PbGeSSe (space group Pmn21), (100) surface, 10.2 Å film by DFT (LDA) (remark: doubtful: it includes the strain energy of another functional's geometry) => surface energy 0.49 J/m2
CoNiIn2 (space group #123) by DFT-r2SCAN => density of states within about 0.4 eV of the Fermi level 0.435 states/eV per atom, spin polarisation near the Fermi level -17.38 %, largest spin moment on one atom 1.166 μB
GaAlAs2(11-20) surface (space group #156), 4.0 Å thick film by HSE06@PBE => ionization energy 6.03 eV
TiNbCN (space group P4/mmm), neutral Nb vacancy, 32-atom cell, from the pure elements by AM05 (remark: doubtful: it includes the strain energy of another functional's geometry) => defect formation energy 5.00 eV
cubic gallium mononitride(110) surface, 6.4 Å thick film by DFT (LDA) (remark: doubtful: it includes the strain energy of another functional's geometry) => surface energy 2.09 J/m2
Mg3Zn5O8 (space group #6), F_O (site 2 of 8), 1 in every 16 substituted by PBE+D3(BJ) (remark: doubtful: it includes the strain energy of another functional's geometry) => substitution energy 0.46 eV
CsRb3Na2O6 (space group Pmm2) by WC => mean electron mass 1.66 m_e
MgHgZnTe3 (space group #156) by DFT-PBE => elastic Debye temperature 164.0 K
TiCo2NiSi5 (space group #44) by r2SCAN+rVV10 => density of states within about 0.4 eV of the Fermi level 0.360 states/eV per atom
NbVO5 (space group Cm), (010) surface, 5.5 Å film by PBE0+D3(BJ)-ATM => ionization energy 8.04 eV
bismuth orthoniobate (BiNbO4) (space group #13), (010) face, 17.2 Å thick film by MACE-MPA-0+D3(BJ) (machine-learned potential) => surface energy 0.68 J/m2
HfO2 (space group P42/nmc), (100) surface, 8.9 Å film by HSE06@PBE => calculated smallest direct gap 4.952 eV; vs experiment: bulk HfO2 (monoclinic, P21/c): smallest direct gap = 5.61 eV (powder, 300 K, diffuse reflectance)
carbon (C), B_C in a sheet, doped with 3.12% boron by DFT-PBE (remark: doubtful) => work function 4.96 eV
Mg2H2O3 (space group #164), two-dimensional structure, 1-layer by PBE0@PBE => calculated band gap 4.94 eV
chalcopyrite copper indium selenide (space group #122), Si_In, doped with 25% silicon by DFT-PBEsol => calculated gap between filled and empty levels 0.000 eV
SnGeSSe3 (space group #6), two-dimensional structure, 1-layer by DFT-HSE06 (remark: doubtful) => electron affinity 5.33 eV
In2SiS (space group #160), In_Si^{0}, 28-atom simulation cell, with respect to the elemental phases by DFT (LDA) => defect formation energy 0.49 eV
Mg2ZnCl6 (space group #12), two-dimensional structure, 1-layer by r2SCAN+D3(BJ) => mean electron mass 0.80 m_e
InAlAs2(11-20) surface (space group #156), 8.3 Å thick film by DFT-PBEsol => surface energy 0.55 J/m2
zirconium(IV) oxide (ZrO2), slab model of the (100) surface, approximately 9 Å thick, with Ti on the outermost Zr sites by BLYP => ionization energy 5.88 eV
Ni2GeSi (space group Pmc21), (010) surface, 17.2 Å film by DFT-PBEsol (remark: doubtful: it includes the strain energy of another functional's geometry) => surface energy 2.20 J/m2
Pt2Ge3(100) surface (space group #62), 8.2 Å thick film by DFT-PBEsol => mean distance to the nearest neighbour 2.463 Å, distance between the film's outermost nuclei 7.892 Å, shortest distance between two atoms 2.418 Å
GeSb2STe3 (space group #160), Au_Ge, 1 in every 4 substituted by DFT (LDA) (remark: doubtful: it includes the strain energy of another functional's geometry) => substitution energy 0.62 eV
SiO2 (space group Pna21), (010) surface, 7.1 Å film by DFT-r2SCAN => calculated band gap 4.32 eV; vs experiment: bulk SiO2 (phase not stated): band gap = 9.0 eV (300 K)
rock salt columbium carbide(001) surface (space group #225), 13.4 Å thick film by DFT-PBE => density of states within about 0.2 eV of the Fermi level 0.342 states/eV per atom
Al2SbAs (space group #115), V_As^{0}, calculated in a cell of 32 atoms by LAK => largest spin moment on one atom 0.053 μB
trigonal iron thiogallate by rev-vdW-DF2 => lattice constant a 3.624 Å, lattice constant c 12.22 Å, density 3.865 g/cm³, mean distance to the nearest neighbour 2.287 Å, mean spacing of the layers 12.22 Å; vs experiment: a = 3.654, c = 12.056 Å (diffraction)
HfTiGe2Si2(110) surface (space group #22), 6.4 Å thick film by DFT-r2SCAN => mean distance to the nearest neighbour 2.505 Å, distance between the film's outermost nuclei 6.125 Å, shortest distance between two atoms 2.422 Å
TaMoC2(100) surface (space group #44), 8.8 Å thick film by vdW-DF2 => density of states within about 0.2 eV of the Fermi level 0.554 states/eV per atom
In2NP (space group P3m1), (11-20) surface, 5.8 Å film by DFT-PBE => surface energy 0.53 J/m2
CoCu (space group P-6m2), (11-20) surface, 8.6 Å film by RPBE => net moment 0.82 μB/atom
Ag6AsPS8 (space group Pm) by DFT-PBEsol => energy of formation -0.14 eV/atom